According to DFT (r2SCAN), CsSnF3 (R3c) has an ε(0) of 6.

At the GAM level, ordered W₀.₅Mo₀.₅ (P2₁/m) shows a V/N of 16 Å3/atom.

At the hybrid DFT (HSE06) level, K₂CdSnS₄ (C2) (-0.8% strain applied along the [010] axis) shows a calculated E_gap of 3.0 eV. Measurements on unstrained K2CdSnS4 (monoclinic) find a band gap of 2.2 eV.

At the r2SCAN+D3(BJ) level, CdSnGeZnO₄ (Pm) (remark: doubtful) shows a mean electronic dielectric constant ε_∞ of 8.332 and a n_∞ (orientational average) of 2.887.

At the LAK level, Pd5Al (C2/m) (on the lattice of Pd5Sn) shows a D(E) averaged from about 0.2 eV below to about 0.2 eV above E_F of 0.738 states/eV per atom.

At the HSE06+D3(BJ) level, Hf₂Sn₃S₁₀ (P-3m1) (shear strain of +1.8% between the [11-20] and [0001] directions) shows a calculated minimum direct band gap of 2.483 eV.

According to PBEsol+SOC, In₃AlPAs₃ (R3m) has a calculated minimum direct band gap of 0.153 eV.

At the DFT (LDA) level, Hf₂PbGeO₈ (Cmmm) shows a m_e* of 0.26 m₀.

At the HISS level, InTaO₄ (indium tantalate) (Cmmm) (remark: without LO-TO splitting) shows a highest phonon wavenumber at q = 0 (without LO–TO splitting) of 851 cm⁻¹. Measurements on InTaO4 (P2/c) find a highest zone-centre phonon of 829 cm⁻¹ (powder, Raman scattering).

According to DFT (r2SCAN), SrO2 (Immm) (+2% uniaxial strain along [100], other dimensions held) has a calculated E_gap of 2.6 eV.

At the DFT (PBEsol) level, YGeS (P4/nmm) shows an intrinsic resistivity at 300 K of 24 μΩ cm.

At the DFT (r2SCAN) level, MnRuAl (P4/nmm) (with the lattice vectors of MnFeAl) shows a lowest zone-center optical phonon frequency (negative if imaginary) of 164.4 cm⁻¹.

According to DFT (r2SCAN), Ba2Sr2Ti2Te7Se (P1) has a lowest zone-center optical phonon frequency (negative if imaginary) of 28.27 cm⁻¹.

According to EAM (force field), Mo4Cu (I4/m) has a stiffness matrix element C44 of 95.81 GPa, a VRH Poisson's ratio of 0.278, an aggregate compressional wave velocity V_P of 5.762 km/s, a shear sound speed (polycrystalline) of 3.193 km/s and an elastic-constant Debye temperature T_D of 426.8 K.

At the hybrid DFT (HSE06) level, Cd2MnI6 (P-31m) (on the lattice of Ca2MnI6) shows a calculated E_gap of 3.1 eV.

According to TM, CrHfWN3 (P3m1) has a ΔH_f of -0.7 eV per atom.